- La2BiAlO6 in C2/m, #12: DFT (PBEsol) reciprocal of the direction-averaged inverse hole effective mass 2.019 m_e
- ordered Cd0.5Zn0.5Se0.5Te0.5 in R3m, #160: r2SCAN0 calculated min. direct gap 2.408 eV
- InAlGa2As2Bi2 in Pm: DFT (PBEsol) shortest Al–X distance (X in the first shell) 2.474 Å, distance from Al to its farthest first-shell neighbor 2.726 Å
- fcc Li: WC DOS within ~0.2 eV of E_F 0.495 states/eV per atom, ⟨v_F⟩ 7.990 10⁵ m/s, Drude plasma energy ħω_p averaged over directions 6.659 eV, mean ρ_0 × λ over crystal directions 9.380 10⁻¹⁶ Ω m² [measured: Li (Im-3m): plasma energy = 6.4 eV (by fitting optical data)]
- Bi2RuFeO6 in R3, #146, (0001) in-plane biaxial strain of +2%: DFT (PBEsol) magnetic moment per atom 0.4 μ_B/atom
- cubic HfO2 in Fm-3m: DFT (PBEsol) ρ 11.05 g/cm³, mean NN distance 2.174 Å, lattice parameter a 5.020 Å, shortest interatomic distance involving Hf 2.174 Å [measured: density = 10.43 g/cm³ (cubic), a = 5.12 Å (fluorite)]
- berlinite-type GaPO4, [1-100], [0001] shear strain component = +3%: r2SCANh calculated min. direct gap 6.147 eV [measured: unstrained GaPO4 (P3121): band gap = 7.1 eV]
- GeBi2Te4, sheet, +1.5% biaxial strain in its plane: PET-MAD-S 1.6 (machine-learned potential) strain energy 2.638 meV per atom, average in-plane stress (tensile positive) 1.200 N/m